{"compound": "monoclinic BiNb₂O₇", "space_group": "P2₁/c", "method": "r2SCAN+rVV10", "magnetic moment [μ_B/atom]": 0.00}
{"compound": "orthorhombic NbSe₅", "space_group": "Cmcm", "method": "r2SCAN+DMFT at 600 K with a fixed double counting", "smaller of the magnetic-ion shares of the valence and conduction band edge states in DMFT, taken as 0 when no gap exists or a wide band sets it [%]": 0.00}
{"compound": "monoclinic MgB₂C₆", "space_group": "P2₁/c", "method": "r2SCAN meta-GGA", "volume per atom [A^3/atom]": 9.7}
{"compound": "T-YNbO₄", "method": "r2SCAN meta-GGA", "theoretical E_gap [eV]": 4.36, "experiment": "YNbO4 (C2/c): band gap = 4.4 eV (transmittance)"}
{"compound": "trigonal Ta₃N₂", "space_group": "P31m", "method": "r2SCAN meta-GGA", "magnetic moment [μ_B/atom]": 0.00}
{"compound": "SrNi4O8", "space_group": "R-3m", "method": "HSE06 hybrid DFT", "E_form [eV per atom]": -1.26}
{"compound": "monoclinic LaMn₄C₄", "space_group": "Cm", "method": "r2SCAN meta-GGA", "ρ_calc [g/cm^3]": 6.47, "cohesion energy [eV per atom]": 5.30, "DOS at the Fermi level [per eV per atom]": 0.449}
{"compound": "trigonal Cd₁₃Br₂₄", "space_group": "P3̄", "method": "r2SCAN+rVV10", "volume per atom [A^3/atom]": 27.4}
{"compound": "cubic Mo₃Fe₃CH₂", "space_group": "Fd3̄m", "method": "r2SCAN meta-GGA", "E_form [eV per atom]": 0.03}
{"compound": "monoclinic Mn₃CH", "space_group": "C2", "method": "r2SCAN meta-GGA", "incompressibility [GPa]": 127}
{"compound": "tetragonal Ti₂Fe₂Co₂SnGe", "space_group": "P4̄m2", "system": "double counting: fixed, bands: pbesol, kelvin: 600", "method": "PBEsol+DMFT at 600 K with a fixed double counting, paramagnetic", "energy gap from paramagnetic DMFT [eV]": 0.0, "DMFT mass enhancement": 2.09, "Sommerfeld coefficient γ per formula unit from DMFT [mJ/(mol K²)]": 60.0, "DMFT long-time local moment along one axis in the paramagnetic state, maximum over sites [Bohr magnetons]": 0.74, "largest single-axis instantaneous local moment from dynamical mean-field theory [Bohr magnetons]": 1.80}
{"compound": "tetragonal Nd₅Co₇BH₉", "space_group": "P4/nmm", "method": "r2SCAN meta-GGA", "modulus of rigidity (G) [GPa]": 53, "elastic modulus [GPa]": 134}
{"compound": "InCrF6", "space_group": "R-3", "system": "(2-1-16) surface", "method": "r2SCAN meta-GGA", "surface formation energy [J m-2]": 0.95}
{"compound": "cubic CoSe2", "space_group": "Pa-3", "method": "r2SCAN+rVV10", "volume per atom [A^3/atom]": 16.7, "experiment": "volume = 16.76 Å³/atom (diffraction)"}
{"compound": "BaLa5Ga3", "space_group": "Pmc21", "method": "r2SCAN meta-GGA", "E_form [eV per atom]": -0.46}
{"compound": "orthorhombic CaTcO₃", "space_group": "Pnma", "method": "SCAN", "magnetic moment [μ_B/atom]": 0.00}